DFT results

Calculations on Zr2VAl3 in No. 166 (-2.4% uniaxial deformation along [0001]) with PET-OMat-S (machine-learned potential) yield a V/N of 18 A^3/atom.
With MACE-MPA-0 (machine-learned potential), we obtain for RhPtO2 in No. 166 a V/N of 12 A^3/atom.
With r²SCAN, we obtain for A15 niobium-tin in No. 223 (+1.6% uniaxial deformation along [001]) a V/N of 19 A^3/atom. In the lab, unstrained Nb3Sn (Pm-3n) shows a volume of 18.64 Å³/atom (diffraction).
Calculations on RhPdO2 delafossite with HISS+SOC yield a V/N of 12 A^3/atom.
With rVV10, we obtain for ZrIBr2 in No. 40 a V/N of 33 A^3/atom.
With GGA-PBEsol, we obtain for Be2Zn2STe3 in No. 25 a V/N of 23 A^3/atom.
Calculations on Hf3Zn2CdGa6 in No. 12 with r²SCAN yield a V/N of 17 A^3/atom.
With GGA-PBEsol, we obtain for LiNi2AsP in No. 63 a V/N of 14 A^3/atom.
Calculations on TaAsP in P4/nmm with PET-OMat-S (machine-learned potential) yield a V/N of 16 A^3/atom.
With HSE06, we obtain for In2CuAg in No. 6 a V/N of 20 A^3/atom.
With GGA-PBEsol, we obtain for Zn3S2Te in P3m1 a V/N of 22 A^3/atom.
Calculations on Ga5N3P2 in R3m with r²SCAN yield a V/N of 15 A^3/atom.
Calculations on SnGe in No. 186 with TM (remark: doubtful: the cell isn't fully relaxed) yield a V/N of 28 A^3/atom.
With Stillinger-Weber (force field), we obtain for Zn2Hg4STe5 in No. 156 a V/N of 30 A^3/atom.
Calculations on PbCd3S4 in No. 121 with r²SCAN yield a V/N of 28 A^3/atom.
With vdW-DF-C09, we obtain for Rb2LiBi in No. 63 (+2% (001) biaxial strain) a V/N of 41 A^3/atom.
Calculations on Rb3ZnF6 in P-1 with vdW-DF-C09 yield a V/N of 18 A^3/atom.
Calculations on SrIrZn in No. 187 with HSEsol yield a V/N of 22 A^3/atom.
Calculations on AgBeAs in No. 194 with r2SCAN+D4 yield a V/N of 17 A^3/atom.
With PET-OMat-S (machine-learned potential), we obtain for LaNiBi in F-43m a V/N of 25 A^3/atom.
Calculations on stannite Cu2CdSiTe4 in I-42m with PET-OMAD-S (machine-learned potential) yield a V/N of 27 A^3/atom.
Calculations on YNbO4 (yttrium niobate) in No. 13 with r²SCAN yield a V/N of 12 A^3/atom. Measurements on YNbO4 (C2/c) find a volume of 12.36 Å³/atom (diffraction).
With SevenNet-l3i5 (machine-learned potential), we obtain for Ni3InSn2 in No. 191 a V/N of 18 A^3/atom.
With optPBE-vdW, we obtain for InScSeTe2 in No. 166 a V/N of 30 A^3/atom.
Calculations on Hf4PdGa in No. 97 with HISS yield a V/N of 20 A^3/atom.
With HSE03, we obtain for IrPt3Rh4 in No. 166 (P = 3 GPa) a V/N of 14 A^3/atom.
With GGA-PBEsol, we obtain for WPt3 in No. 123 a V/N of 15 A^3/atom.
Calculations on delafossite CuGaO2 in R-3m (at 2.5 GPa) with GGA-PBEsol yield a V/N of 11 A^3/atom. In experiments on CuGaO2 (R-3m) at ambient pressure, the volume is 11.32 Å³/atom (diffraction).
With r2SCAN+D3(BJ), we obtain for ZrSn3Se8 in No. 166 a V/N of 27 A^3/atom.
Calculations on Sn2Ge2SSe3 in R3m (+1.5% uniaxial strain along [11-20]) with GGA-PBEsol (remark: doubtful: it relaxed to a cell whose proportions differ from the given one's by over 8%) yield a V/N of 23 A^3/atom.
Calculations on Rb2InBi in No. 63 with MACE-MPA-0 (machine-learned potential) yield a V/N of 45 A^3/atom.
With GGA-PBEsol, we obtain for RbVF6 in No. 166 a V/N of 16 A^3/atom.